Simulation summary

Crystal & Space group & System & expt. & Functional & Bulk modulus [GPa] \\
\hline
CaPdCd & #62 & - & - & DFT (r2SCAN) & 64 \\
La$_3$Te$_4$ & #220 & - & bulk modulus = 50 GPa (experimental value quoted in Table 1) & DFT (r2SCAN) & 54 \\
Sm$_2$NiRh & #11 & - & - & DFT (r2SCAN) & 83 \\
Ga$_7$Ta$_8$ReF$_{48}$ & #1 & - & - & DFT (r2SCAN) & 9 \\
TiFePd$_6$ & #123 & - & - & DFT (r2SCAN) & 191 \\
monoclinic LiNO2·H2O & P2_1/c & - & - & r²SCAN+D4 & 24 \\
Pt7RuN16 & R-3 & - & - & DFT (r2SCAN) & 307 \\
Lu(SeO$_3$)F & #2 & spin-restricted & - & DFT (r2SCAN) & 41 \\
TlTb4Se3 & I4/mmm & - & - & r²SCAN+rVV10 & 78 \\
calcite-type CdCO$_3$ & - & - & bulk modulus = 98 GPa (powder, 295 K, X-ray P-V data to 7.3 GPa) & DFT (r2SCAN) & 106 \\
MnPd$_2$ & #65 & - & - & DFT (r2SCAN) & 153 \\
LiSnN & #186 & - & - & r²SCAN+rVV10 & 60 \\